Calculated properties

cubic Sr$_{3}$V$_{5}$O$_{12}$ (Ia$\bar{3}$d, No. 230) by r2SCAN+U → formation energy -2.81 eV per atom
α-GaO(OH) (Pnma) by HSEsol → formation energy -1.73 eV per atom [experiment: formation enthalpy -705.1 kJ/mol (powder, from solubility measurements and heat-capacity entropy)]
monoclinic CoGaO$_{3}$ (C2/m, No. 12) by DFT-r2SCAN → formation energy -1.65 eV per atom
Ba6N (Pnma) by r2SCAN+D3 → formation energy -0.25 eV per atom